Calculated properties

Rb2LiTbCl6 (space group Fm-3m) by r²SCAN+rVV10 → mass density 3.37 g/cm3, E_compound − E_competing phases 10 meV/atom
MgZnS2 (space group Pna21) by NEVPT2 → Co²⁺ ⁴T_1(F) absorption band energy 0.798 eV, E(⁴T_1(P)) of Co²⁺ 2.34 eV
Cu2GaAlSe2S2 (space group C2) by DFT (r2SCAN) → enthalpy of formation -0.7 eV atom⁻¹
Mn7Ge (space group I4mm) by DFT (r2SCAN) → ΔE for the lowest-energy site swap of two unlike atoms -0.38 eV
Bi2O2Se (space group I4/mmm), (001) surface, against: CdTe by band alignment (HSE06, as a correction to r²SCAN+rVV10) (remark: about 0.6 eV less on a face of like energy) → HSE06 min(CBO, VBO) vs. CdTe -0.52 eV
Nb3Ge(100) surface (space group P42/n) by DFT (r2SCAN) → E_surf 2.3 J/m²
CoCu3Al4(110) surface (space group Im-3m), non-spin-polarized by DFT (r2SCAN) → E_surf 1.3 J/m²
ThNiSn (space group F-43m) by hybrid DFT (HSE06) → computed energy gap 0.6 eV
alacranite (As8S9), Sn substitutional on As by the study of a defect (r²SCAN+rVV10, against HSE06's band edges) → defect formation enthalpy at mid-gap E_F under the growth conditions most favourable to the defect 1.27 eV
Na2TlSb4 (space group Pbam) by r²SCAN+rVV10 → bulk modulus 25 GPa
Y11Ni4Zn9 (space group Cmmm) by DFT (r2SCAN) → computed energy gap 0.0 eV
Y31WAg32 (space group Im-3m) by DFT (r2SCAN) → atomic volume 24 Å3/atom
CdInSbTe (space group Pmn21) by HSE06+D3 → computed energy gap 1.0 eV
MnP-type NiSi(111) surface by RPBE (remark: on (111), next to Ni and Si) → DFT-RPBE energy of side-by-side H2 dissociation products -0.46 eV
InVCl3 (space group P63cm) by r²SCAN+rVV10 → mass density 3.75 g/cm3, E_compound − E_competing phases 6 meV/atom, crystal binding energy relative to isolated atoms 3.76 eV atom⁻¹
CdZnGe2P4 (space group I-4) by hybrid DFT (HSE06) → net spin moment 0.0 μ_B/atom
CaBi2Ta2O9 (space group Cmc21), (100) surface by DFT (r2SCAN) → ΔE_ads of undissociated H2 at the r²SCAN level -0.08 eV
Mn16O3SF24 (space group I-42m) by r²SCAN+U → bulk modulus 101 GPa
Ta11Al4 (space group P2/m) by DFT (r2SCAN) → bulk modulus 185 GPa
LiNbO3-type ZnSnO3 (space group R3c), interstitial Be by a hydrogen-like model (on r²SCAN's band mass) (remark: a hydrogen-like estimate) → deepest defect energy level (above the VBM or below the CBM, whichever is closer) 0.05 eV
Ga16SnGe7S8(101) surface (space group I-4) by DFT (r2SCAN) (remark: may be polar) → E_surf 0.8 J/m²
Ta5Nb5Mo2(010) surface (space group C2/m) by DFT (r2SCAN) → work function 4.7 eV
NaTb3Se4 (space group Pm-3m) by r²SCAN+rVV10 → atomic volume 24 Å3/atom
YGa2 (space group P6/mmm) by DFT (r2SCAN) → atomic volume 21 Å3/atom [experiment: volume = 21.05 Å³/atom (diffraction)]
double perovskite Ca2ScSbO6 by DFT (r2SCAN) → bulk modulus 163 GPa
GaAl2N3 (space group Cm) by hybrid DFT (HSE06) → computed minimum direct band gap 4.68 eV [experiment: GaAl2N3 (alloy, P63mc): band gap = 4.87 eV (film, optical transmittance and reflectance)]
Cu16Al15SbSe16S16 (space group P1), non-spin-polarized by r²SCANh → enthalpy of formation -0.9 eV atom⁻¹
ErCuSb2(102) surface (space group P4/nmm) by RPBE → energy of hydrogen adsorption with the revised Perdew–Burke–Ernzerhof (RPBE) functional -0.02 eV
SrAl12(110) surface (space group I4/mmm) by DFT (r2SCAN) → work function 3.4 eV
V6O13 (space group C2/m), (001) surface by r²SCAN+U+rVV10 → E_surf 0.6 J/m²
rh-In2O3(0001) surface by DFT (r2SCAN) → E_vac − E_VBM 6.4 eV [experiment: In2O3 (Ia-3): ionisation energy = 8.15 eV]
Ag2CdGeTe2Se2 (space group C2) by DFT (r2SCAN) → atomic volume 29 Å3/atom